[HSE] Ni6Pd2Sn3Sb in Pmm2, uniaxially strained by +0.5% along [001]: electronic DOS in a window of about ±0.4 eV centered on the Fermi energy = 0.434 states/eV per atom, E_strain = 0.207 meV/atom, uniaxial normal stress (compression negative) = 0.653 GPa
[GGA-PBEsol] Pd5Ni4 in Immm, spins ferromagnetic: electronic DOS in a window of about ±0.4 eV centered on the Fermi energy = 1.477 states/eV per atom, DOS spin polarization near EF = -55.59 %, largest on-site spin moment = 0.799 Bohr magnetons
[GGA-PBEsol] RuCoSi4 in R-3m: electronic DOS in a window of about ±0.4 eV centered on the Fermi energy = 0.405 states/eV per atom
[HSE] Ni5Si in Pmmn, spin polarisation off: electronic DOS in a window of about ±0.4 eV centered on the Fermi energy = 0.670 states/eV per atom
[GGA-PBEsol] TaW3Si8 in C2/m: electronic DOS in a window of about ±0.4 eV centered on the Fermi energy = 0.214 states/eV per atom
[PBEsol+SOC] LuPdAl in Pnma: electronic DOS in a window of about ±0.4 eV centered on the Fermi energy = 0.478 states/eV per atom
[HSE] NbW2Al in P4/mmm, P4/mmm-ordered, unlike-pair fraction 67%: electronic DOS in a window of about ±0.4 eV centered on the Fermi energy = 0.541 states/eV per atom
[GGA-PBEsol] La3Ni2N6 in I4/mmm: electronic DOS in a window of about ±0.4 eV centered on the Fermi energy = 0.665 states/eV per atom
[r²SCAN] Pt7GeSi6 in P4/mmm, at the lattice parameters of Co7GeSi6: electronic DOS in a window of about ±0.4 eV centered on the Fermi energy = 0.225 states/eV per atom
[r2SCAN+rVV10] Ba3Ta2O3S4 in P63: electronic DOS in a window of about ±0.4 eV centered on the Fermi energy = 0.284 states/eV per atom
[r²SCAN] WAlO4 in C2/m: electronic DOS in a window of about ±0.4 eV centered on the Fermi energy = 0.367 states/eV per atom, relative energy E_rel (reference: P21/c ordering) = 24.80 meV/atom
[GGA-PBEsol] Pb4Si7C in Pm, at the lattice parameters of Sn4Si7C: electronic DOS in a window of about ±0.4 eV centered on the Fermi energy = 0.241 states/eV per atom
[GGA-PBEsol] HfZr3Si8 in Cm, Cm order: electronic DOS in a window of about ±0.4 eV centered on the Fermi energy = 0.263 states/eV per atom
[r²SCAN] Mg2In4AlZnSn4 in I222, (010) in-plane biaxial strain of -1.5%, no out-of-plane cell relaxation (remark: doubtful): electronic DOS in a window of about ±0.4 eV centered on the Fermi energy = 0.331 states/eV per atom, E_strain = 4.031 meV/atom
[PBEsol+SOC] Fe6AlGaSi4 in P6/mmm: electronic DOS in a window of about ±0.4 eV centered on the Fermi energy = 0.614 states/eV per atom, largest on-site spin moment = 1.509 Bohr magnetons, maximum absolute site-resolved orbital moment m_orb = 0.052 Bohr magnetons
[LDA] Cu4Ge2Se3S3 in Pmm2, Pmm2-ordered, unlike-pair fraction 56%: electronic DOS in a window of about ±0.4 eV centered on the Fermi energy = 0.179 states/eV per atom
[AM05] Mg3Y2CuAu in C2, Amm2 ordering: electronic DOS in a window of about ±0.4 eV centered on the Fermi energy = 0.639 states/eV per atom
[GGA-PBEsol] IrCu4Al7 in Cmm2, at 16 GPa: electronic DOS in a window of about ±0.4 eV centered on the Fermi energy = 0.299 states/eV per atom
[N12] SrCo2GeP in Fmm2, I4mm order: electronic DOS in a window of about ±0.4 eV centered on the Fermi energy = 0.658 states/eV per atom
[rVV10] Pd3Sb2S8 in P-3m1, on the lattice of Pd3V2S8: electronic DOS in a window of about ±0.4 eV centered on the Fermi energy = 0.373 states/eV per atom
[GGA-PBEsol] Fe12Mn3Ni in Pm-3m: electronic DOS in a window of about ±0.4 eV centered on the Fermi energy = 1.229 states/eV per atom, DOS spin polarization near EF = 23.19 %, GH = 96.09 GPa, Hill-averaged Young's modulus = 252.0 GPa, C11 = 285.5 GPa, C12 = 190.5 GPa
[r²SCAN] ZrTi6C2N5 in Cm, uniaxially strained by -3% along [010]: electronic DOS in a window of about ±0.4 eV centered on the Fermi energy = 0.321 states/eV per atom, E_strain = 17.23 meV/atom, uniaxial normal stress (compression negative) = -19.16 GPa
[LDA] W2Sn3Se10 in C2/m: electronic DOS in a window of about ±0.4 eV centered on the Fermi energy = 0.464 states/eV per atom
[GGA-PBEsol] manganese(II) telluride in P63/mmc (remark: not the ground state): electronic DOS in a window of about ±0.4 eV centered on the Fermi energy = 1.048 states/eV per atom, DOS spin polarization near EF = -42.00 %, largest on-site spin moment = 3.449 Bohr magnetons; vs experiment: ordered moment = 4.62 μB (for Mn, at 2 K, by neutron diffraction, on a single crystal)
[GGA-PBEsol] La6Sn3O2 in I4/mmm, biaxial ε∥ = +0.8%, (001) plane: electronic DOS in a window of about ±0.4 eV centered on the Fermi energy = 0.580 states/eV per atom, E_strain = 1.372 meV/atom, direction-averaged in-plane stress σip (positive for tension) = 0.967 GPa
[mBEEF] Hf3Cr2In3 in Immm, spins ferromagnetic: electronic DOS in a window of about ±0.4 eV centered on the Fermi energy = 0.696 states/eV per atom, DOS spin polarization near EF = -30.98 %, largest on-site spin moment = 2.685 Bohr magnetons
[r²SCAN] La4BiS7 in P-4m2: electronic DOS in a window of about ±0.4 eV centered on the Fermi energy = 0.207 states/eV per atom
[LDA] Hf4ZrSTe9 in Cm: electronic DOS in a window of about ±0.4 eV centered on the Fermi energy = 0.275 states/eV per atom
[GGA-PBEsol] Pt3Pb7 in Im-3m: electronic DOS in a window of about ±0.4 eV centered on the Fermi energy = 0.488 states/eV per atom
[GGA-PBEsol] Mo5Ge3 in I4/mcm, under an applied pressure of 4 GPa: electronic DOS in a window of about ±0.4 eV centered on the Fermi energy = 0.665 states/eV per atom
[vdW-DF-cx] Au8Ag3 in C2/m, biaxial ε∥ = -3%, (001) plane: electronic DOS in a window of about ±0.4 eV centered on the Fermi energy = 0.258 states/eV per atom, E_strain = 16.05 meV/atom, direction-averaged in-plane stress σip (positive for tension) = -5.207 GPa
[MGGAC] NiAgB2Br8 in P-3m1 (remark: doubtful: the average over energy may be far from the value at the Fermi level itself, and can even change the other way): electronic DOS in a window of about ±0.4 eV centered on the Fermi energy = 0.237 states/eV per atom